| crystal | space group | case | functional | remark | highest-frequency Γ mode without LO–TO splitting [cm^-1] | experimental value |
|---|---|---|---|---|---|---|
| AuClSe | P-1, No. 2 | - | rVV10 | without LO-TO splitting | 318 | - |
| 2H-AsGa | - | applied [0001]–[11-20] shear of +6.75% | r²SCAN | without LO-TO splitting | 267 | AsGa (P63mc): highest zone-centre phonon = 267 cm⁻¹ (nanostructure, Raman scattering at room temperature) |
| LaH2Br | R-3m | - | LDA | without LO-TO splitting | 1125 | - |
| Al3N7Y4 | R3m, No. 160 | - | GGA-PBEsol | without LO-TO splitting | 660 | - |